Calculated properties

Ba2 O6 Sn1 Ti1 [P4mm] by HSE06 -> calculated VBM–CBM gap 3.70 eV
Bi3 I3 Pt4 Tl2 [Cm] by HSE06 -> calculated VBM–CBM gap 0.29 eV
I2 La2 Te1 [R-3m] by revPBE+D3(BJ) -> calculated VBM–CBM gap 0.00 eV
beta-Sn3N4 (0001) [P63/m], 5.2 Å thick film by GGA-PBE -> calculated VBM–CBM gap 0.00 eV; vs measured: bulk Sn3N4 (Fd-3m): band gap 1.6 eV (powder, soft X-ray absorption and emission spectroscopy)
Ga1 In3 Se4 [Pm], free-standing 2D crystal, layer count 1 by PBE+D3(BJ) -> calculated VBM–CBM gap 1.59 eV
Ca2 F6 Mg2 O1 [Pmmn] by GGA-PBE -> calculated VBM–CBM gap 4.77 eV
tetragonal WO3 [P4/nmm] by HSE06@PBE -> calculated VBM–CBM gap 2.21 eV; vs measured: WO3 (phase not stated): band gap 2.8 eV (indirect, approximate)
La1 Pd2 Sb2 (100) [P4/nmm], 9.3 Å thick film by GGA-PBE -> calculated VBM–CBM gap 0.00 eV; vs measured: bulk La1 Pd2 Sb2 (P4/nmm): band gap 0 eV (a metal, no gap)
Sb2Te3 [R-3m], sheet, 1 layer by LDA (VWN) -> calculated VBM–CBM gap 0.70 eV; vs measured: bulk Sb2Te3 (R-3m): band gap 0.3 eV (300 K)
Cd1 Hg1 Se2 (11-20) [P3m1], 6.5 Å thick film by LDA -> calculated VBM–CBM gap 1.34 eV
Ru2FeSn [Fm-3m] by r²SCAN -> calculated VBM–CBM gap 0.00 eV
rocksalt PbS by HSE06 -> calculated VBM–CBM gap 0.99 eV; vs measured: band gap 0.4 eV (298 K)
S1 Se1 Sn2 [Amm2], free-standing 2D crystal, thickness of 4 layers by HSE06@PBE -> calculated VBM–CBM gap 0.88 eV
Cd2 Hg1 Mg1 Se4 (010) [Cm], 4.3 Å thick film by HSE06@PBE -> calculated VBM–CBM gap 2.70 eV
cinnabar HgTe (10-10), 9.6 Å thick film by HSE06@PBE -> calculated VBM–CBM gap 1.25 eV; vs measured: bulk HgTe (F-43m): band gap 0.0 eV (300 K)
wurtzite SiGe [P63mc], (11-20) surface, 9.9 Å film, hydrogen-capped by HSE06@PBE -> calculated VBM–CBM gap 1.94 eV; vs measured: Si0.5Ge0.5 (alloy, amorphous): optical gap 1.43 eV (film, hydrogenated a-Si,Ge:H, about 50 at.% Ge, magnetron sputtered, Tauc plot)
Al3 Ir1 Ni1 Rh1 [P4mm] by GGA-PBE -> calculated VBM–CBM gap 0.00 eV
CdI2-type FeBr2, free-standing 2D crystal, layer count 1 by GGA-PBE -> calculated VBM–CBM gap 0.00 eV
MgCdS2 [P3m1], (11-20) surface, 6.1 Å film by r²SCAN -> calculated VBM–CBM gap 3.05 eV
Cd2 S1 Se1 [R3m] by HSE06@PBE -> calculated VBM–CBM gap 1.39 eV
6H-PbI2, free-standing 2D crystal, thickness of 2 layers by PBE+D3(BJ) -> calculated VBM–CBM gap 2.44 eV; vs measured: PbI2 (R-3m): band gap 2.98 eV (film, 1 layer, scanning tunnelling spectroscopy)
Se1 Te1 W1 [P63mc] by HSE06 -> calculated VBM–CBM gap 1.11 eV
Al1 O3 Y1, film with its surfaces parallel to the (11-20) planes, around 8 Å in thickness, indices relative to the ordered structure's axes, outermost O exchanged for S by GGA-PBEsol -> calculated VBM–CBM gap 3.05 eV
Mo4 S3 Se1 Te4, free-standing 2D crystal by PBE0@PBE -> calculated VBM–CBM gap 2.44 eV